{"compound": "Al2 Ga3 N6 Sc1", "space_group": "P3m1, #156", "method": "DFT (PBE)", "hole effective mass (harmonic mean over directions) [m_e]": 0.720}
{"compound": "Au3 Ga3 Hf2", "space_group": "Amm2, #38", "system": "-0.8% uniaxial strain along [001]", "method": "MACE-MPA-0 (machine-learned potential)", "strain energy [meV per atom]": 0.138, "uniaxial tensile stress (negative in compression) [GPa]": -0.333}
{"compound": "Ag3 Cu3 Sn2", "space_group": "Pm, #6", "system": "+3% uniaxial strain along [100], other dimensions held", "method": "DFT (PBEsol)", "remark": "doubtful: the k-mesh, or the interpolation on it, may be too coarse", "near-Fermi-level density of states (DOS, window half-width ≈ 0.2 eV) [states/eV per atom]": 0.276}
{"compound": "ordered In0.5Ga0.5N", "space_group": "P3m1, #156", "method": "DFT (PBEsol)", "calculated direct band gap [eV]": 0.302, "lab value": "In0.5Ga0.5N (alloy, wurtzite, P63mc): band gap = 1.75 eV (film, 295 K, optical absorption)"}
{"compound": "Na3OCl", "space_group": "Pm-3m", "system": "-2% biaxial strain in the (001) plane", "method": "DFT (PBE)", "average ε∞": 2.881, "orientationally averaged refractive index in the long-wavelength limit": 1.697, "birefringence Δn (ne − no)": 0.006}
{"compound": "B1 In1 N1 P1", "space_group": "P3m1, #156", "system": "on the lattice of GaBNP", "method": "r²SCAN+D3(BJ)-ATM", "stiffness matrix element C11 [GPa]": 388.7, "stiffness matrix element C12 [GPa]": 170.2, "stiffness matrix element C13 [GPa]": 168.7, "stiffness matrix element C33 [GPa]": 651.5, "stiffness matrix element C44 [GPa]": -3.55}
{"compound": "Ag1 Cu1 Ni2 Sn4", "space_group": "P2/m, #10", "method": "DFT (PBE)", "remark": "doubtful: it includes the strain energy of another functional's geometry", "formation energy per atom [eV/atom]": -0.11}
{"compound": "Ba1 Bi1 Mn2 Sb1", "space_group": "P3m1, #156", "method": "DFT (r2SCAN)", "net magnetization [Bohr magnetons per atom]": 0.00}
{"compound": "2H-CuAlO2", "space_group": "P63/mmc", "system": "-4.5% uniaxial strain along [0001]", "method": "GW (G0W0@PBE)", "calculated electronic band gap [eV]": 3.35}
{"compound": "Si1 Yb1", "space_group": "Cmcm, #63", "system": "+0.8% uniaxial strain along [100]", "method": "DFT (r2SCAN)", "distance from Si to its farthest first-shell neighbor [Å]": 2.423, "average lateral strain [%]": -0.208}
{"compound": "C2 Co3 Mg2 Pt3", "space_group": "P-4m2, #115", "method": "WC", "near-Fermi-level density of states (DOS, window half-width ≈ 0.2 eV) [states/eV per atom]": 0.677, "electron spin polarization in an energy window around EF [%]": -25.14, "maximum spin magnetic moment on a single atom [μB]": 1.249}
{"compound": "Cr2 Tl1", "space_group": "I4/mmm, #139", "system": "+0.5% uniaxial strain along [001]", "method": "DFT (LDA)", "volume [Å³/atom]": 14.4}
{"compound": "calcium metatantalate", "space_group": "P42/mnm, #136", "method": "DFT (r2SCAN)", "remark": "doubtful: it includes the strain energy of another functional's geometry", "formation energy per atom [eV/atom]": -3.24}
{"compound": "BaPbZr2O6", "space_group": "P4/mmm", "method": "DFT (LDA)", "volume [Å³/atom]": 14.2}
{"compound": "zinc-blende gallium phosphide", "space_group": "F-43m, #216", "method": "GW (G0W0@LDA)", "calculated electronic band gap [eV]": 2.27, "lab value": "band gap = 2.26 eV (approximate)"}
{"compound": "ordered Ga0.5Al0.5P0.5As0.5", "space_group": "P3m1, #156", "system": "+0.5% biaxial strain in the (0001) plane", "method": "GW (G0W0@PBE)", "calculated direct band gap [eV]": 1.857}
{"compound": "Cd2 Co3 Mg1 O6", "space_group": "P3m1, #156", "method": "MACE-MPA-0 (machine-learned potential)", "volume [Å³/atom]": 13.7}
{"compound": "ordered Hf0.375Zr0.625N", "space_group": "P-6m2, #187", "system": "P-6m2 order with 12% unlike pairs", "method": "revTPSS", "remark": "doubtful: it includes the strain energy of another functional's geometry", "ΔE relative to the P-6m2 ordered structure (38% unlike pairs) [meV per atom]": 1.158}
{"compound": "ordered Mg0.75Zn0.25O", "space_group": "Pm-3m, #221", "system": "+2.4% shear strain between [001] and [110]", "method": "DFT (PBE)", "lowest optical-branch frequency at the BZ center (negative for an imaginary mode) [cm⁻¹]": 176.5, "average ε∞": 3.728}
{"compound": "antifluorite Mg2Sn", "space_group": "Fm-3m", "method": "DFT (PBEsol)", "volume [Å³/atom]": 25.5, "lab value": "volume = 25.80 Å³/atom (diffraction)"}
{"compound": "beta-Fe2PO5", "system": "+2% biaxial strain in the (001) plane", "method": "DFT (PBEsol)", "net magnetization [Bohr magnetons per atom]": 0.00}
{"compound": "β-Zr2N2S", "system": "+0.75% shear strain between [1-100] and [11-20]", "method": "DFT (r2SCAN)", "calculated direct band gap [eV]": 1.974}
{"compound": "Cs2MnCuI6", "space_group": "P-3m1", "method": "DFT (PBE)", "volume [Å³/atom]": 40.3}
{"compound": "ZnCuTe2", "space_group": "P4/mmm", "method": "DFT (PBE)", "near-Fermi-level density of states (DOS, window half-width ≈ 0.4 eV) [states/eV per atom]": 0.464}
{"compound": "Cs1 In1 Nb2 O7", "space_group": "P4/mmm, #123", "method": "MACE-MPA-0 (machine-learned potential)", "remark": "without LO-TO splitting", "highest-frequency Γ mode without LO–TO splitting [cm⁻¹]": 875}
{"compound": "Ge5 Sn1", "space_group": "I-4m2, #119", "method": "DFT (PBEsol)", "near-Fermi-level density of states (DOS, window half-width ≈ 0.2 eV) [states/eV per atom]": 0.047}
{"compound": "Ge1 O4 Ti1", "space_group": "F-43m, #216", "system": "on the lattice of SiGeO4", "method": "DFT (PBEsol)", "calculated direct band gap [eV]": 5.542}
{"compound": "Hf1 N3 Nb2", "space_group": "I4/mmm, #139", "method": "DFT (PBE)", "near-Fermi-level density of states (DOS, window half-width ≈ 0.2 eV) [states/eV per atom]": 0.409, "intraband plasma frequency ωp (isotropic average) [eV]": 7.556, "ωp (basal plane) [eV]": 9.111, "intraband plasma energy for polarisation parallel to the c axis [eV]": 2.297, "bulk resistivity × MFP, directional mean [10⁻¹⁶ Ω m²]": 7.371, "ρ0λ within the basal plane [10⁻¹⁶ Ω m²]": 5.257}
{"compound": "CuPt-ordered GaAlAs2", "space_group": "R3m", "method": "DFT (PBEsol)", "lattice parameter a [Å]": 4.023, "unit-cell parameter c [Å]": 19.70, "crystal density [g/cc]": 4.450, "nearest-neighbor distance averaged over all atoms [Å]": 2.461, "shortest bond length from Ga to its first coordination sphere [Å]": 2.466, "distance from Ga to its farthest first-shell neighbor [Å]": 2.467}
{"compound": "ζ-dimanganese nitride", "system": "+1.2% uniaxial strain along [001]", "method": "DFT (PBE)", "net magnetization [Bohr magnetons per atom]": 1.37}
{"compound": "C2 Nb1 V1", "space_group": "P4/mmm, #123", "system": "on the lattice of TaNbC2", "method": "PET-MAD-S 1.6 (machine-learned potential)", "polycrystalline shear modulus in the Voigt-Reuss-Hill approximation [GPa]": 126.2, "Young's modulus (Voigt–Reuss–Hill average) [GPa]": 320.0, "stiffness matrix element C11 [GPa]": 391.1, "stiffness matrix element C12 [GPa]": 173.9, "stiffness matrix element C13 [GPa]": 120.2, "stiffness matrix element C33 [GPa]": 461.8}
{"compound": "C6 Ge1 Si5", "space_group": "P3m1, #156", "system": "-3% uniaxial strain along [11-20]", "method": "DFT (LDA)", "volume [Å³/atom]": 10.3}